First-principles data

1. tetragonal MoSi₂: DFT (PBEsol) (remark: without LO-TO splitting) ω_max(Γ) 437 cm^-1 [measured: highest zone-centre phonon = 440 cm⁻¹ (Raman scattering)]
2. HfZr₃S₈ (space group P-43m, cubic): SevenNet-0+D3(BJ) (machine-learned potential) G_Hill 16.43 GPa, modulus of elasticity (Hill average) 47.21 GPa, Voigt-Reuss-Hill Poisson ratio ν_VRH 0.437, longitudinal sound velocity vl (polycrystalline) 5.490 km/s, aggregate shear-wave velocity VS 1.836 km/s, Debye temperature from elastic wave velocities 228.6 K
3. CaAg₂GeO₄ (space group I-42m, tetragonal): DFT (PBE) (remark: doubtful: it includes the strain energy of another functional's geometry) E_f -1.35 eV per atom
4. Fe₃CoNi₂ (space group C2/m, monoclinic), +2% biaxial strain in the (001) plane: DFT (PBE) maximum distance from Ni to its first-shell neighbors 2.569 Å, out-of-plane strain ε⊥ for the (001) orientation -2.391 %
5. Hf₅S₆Se₄ (space group P3m1, trigonal): PBE+D3(BJ) cell volume per atom 22.6 Å³ per atom
6. wurtzite InSb (space group P6₃mc, hexagonal): PBE+D3(BJ) (remark: doubtful) G_Hill 18.07 GPa, modulus of elasticity (Hill average) 47.35 GPa, elastic stiffness constant C11 66.70 GPa, elastic stiffness constant C12 34.14 GPa, elastic stiffness constant C13 22.10 GPa, elastic stiffness constant C33 83.80 GPa [measured: InSb (F-43m): shear modulus = 23 GPa (isotropic average); InSb (zincblende, F-43m): Young's modulus = 61.9 GPa (isotropic polycrystal average)]
7. MnFe₂Pt (space group P-6m2, hexagonal): r2SCAN meta-GGA electronic density of states near the Fermi level (within about 0.2 eV) 0.927 states/eV per atom, avg. Fermi velocity vF 3.146 10⁵ m/s, near-EF spin polarization -64.96 %, max. atomic spin moment ms 3.677 μ_B
8. double perovskite Cs₂NaInF₆: DFT (PBEsol) bulk elastic modulus 38 GPa
9. Hg2SSe (space group P3m1): Stillinger-Weber (force field) ΔE relative to the Cm configuration 1.457 meV atom⁻¹
10. W₂SSe₃, isolated sheet: DFT (PBEsol) (remark: doubtful) me* 0.46 m_0
11. MgZn₃S₂Se₂ (space group Pm, monoclinic), +3.6% shear strain between [001] and [100]: DFT (PBE) calculated bandgap energy 1.60 eV
12. InAl₃P₂As₂ (space group Pmm2, orthorhombic): DFT (PBEsol) me* 0.29 m_0
13. Cd4SiS6 (space group Cc): PBE+D4 me* 0.19 m_0
14. half-Heusler ScPtSb: HSE06 hybrid DFT calculated bandgap energy 0.92 eV
15. cubic perovskite PbSnO₃: DFT-LDA cell volume per atom 13.2 Å³ per atom [measured: PbSnO3 (Fd-3m): volume = 15.39 Å³/atom (diffraction)]
16. TaW4Nb3 (space group Cmmm), +6.75% shear strain between [001] and [010]: DFT (PBE) electronic density of states near the Fermi level (within about 0.2 eV) 0.701 states/eV per atom, energy difference ΔE with respect to the unstrained lattice 25.17 meV atom⁻¹, σ_shear 6.880 GPa
17. Cu6SnGe (space group Pmm2): DFT (PBEsol) electronic density of states near the Fermi level (within about 0.2 eV) 0.258 states/eV per atom
18. GeSi₃O₈ (space group Immm, orthorhombic), -4.5% uniaxial strain along [010], other dimensions held: PET-OMat-S (machine-learned potential) energy difference ΔE with respect to the unstrained lattice 32.43 meV atom⁻¹, uniaxial stress (tension positive) -29.30 GPa
19. Na₂PtSi₂ (space group P-3m1, trigonal): DFT (PBE) E_f 0.06 eV per atom
20. half-Heusler YPdBi, +3% uniaxial strain along [110]: PET-MAD-S 1.6 (machine-learned potential) cell volume per atom 25.2 Å³ per atom
21. PdPbBi (space group I4mm, tetragonal), +1.5% biaxial strain in the (001) plane: rVV10 (remark: doubtful: it includes the strain energy of another functional's geometry) energy difference ΔE with respect to the unstrained lattice -8.315 meV atom⁻¹
22. 2H-CuGaO2 (space group P63/mmc): DFT-LDA (remark: doubtful) hole eff. mass (directional harmonic avg.) 3.390 m_0
23. Pb2ScTaO6 (space group P4/mmm), at 4 GPa: r2SCAN meta-GGA volumetric strain -2.166 %
24. Fe2Co2Pt3 (space group I4mm): DFT (PBE) E_f -0.11 eV per atom
25. MgZn₃Se₄ (space group R3m, rhombohedral): DFT (PBEsol) softest optical mode frequency at q = 0 (negative if unstable) 40.31 cm^-1
26. NbTaC2 (space group P4/mmm): optB88-vdW cell volume per atom 11.3 Å³ per atom
27. PtCuAl (space group P3m1, trigonal): DFT (PBEsol) softest optical mode frequency at q = 0 (negative if unstable) 88.28 cm^-1
28. B₈N₇P (space group Pm, monoclinic), +1.6% uniaxial strain along [010]: PET-MAD-S 1.6 (machine-learned potential) energy difference ΔE with respect to the unstrained lattice 3.510 meV atom⁻¹, uniaxial stress (tension positive) 10.40 GPa
29. Rb₃FeSi₂O₇ (space group C2/c, monoclinic): PBE+U max. atomic spin moment ms 4.240 μ_B
30. Na5Cl4Br (space group R-3m), -1.5% biaxial strain in the (0001) plane: PET-OMat-S (machine-learned potential) cell volume per atom 23.5 Å³ per atom
31. SiC (space group C2/c, monoclinic): DFT (PBE) mass density 3.035 g cm⁻³, mean nearest-neighbour distance 1.784 Å, length of lattice vector a 6.433 Å, cell length b 6.463 Å, c lattice constant 5.270 Å, β (conventional cell) 126.8 ° [measured: SiC (4H, P63mc): density = 3.16 g/cm³]
32. Ge₂SiC (space group P-4m2, tetragonal), -1% biaxial strain in the (001) plane: DFT (PBE) cell volume per atom 16.8 Å³ per atom